How well do first-principles methods describe Ba7Al13 (P-3m1)?

Lattice constant c: calculated: DFT-r2SCAN 17.25 Å; DFT-PBEsol 16.98 Å | lab: 17.269 Å (trigonal, listed as BaAl2, stoichiometry later revised to Ba7Al13); 17.269 Å (293 K, diffraction); 17.25 Å (trigonal, listed as BaAl2, stoichiometry later revised to Ba7Al13)
Lattice constant a: calculated: DFT-r2SCAN 6.042 Å; DFT-PBEsol 5.955 Å | lab: 6.06 Å (trigonal, listed as BaAl2, stoichiometry later revised to Ba7Al13); 6.1 Å (trigonal, listed as BaAl2, stoichiometry later revised to Ba7Al13); 6.099 Å (single crystal, X-ray diffraction); 6.1 Å (293 K, diffraction)
Volume: calculated: DFT-r2SCAN 27.28 Å³/atom | lab: 27.82 Å³/atom (293 K, diffraction)
Density: calculated: DFT-r2SCAN 3.99 g/cm³ | lab: 3.87 g/cm³ (single crystal, measured density)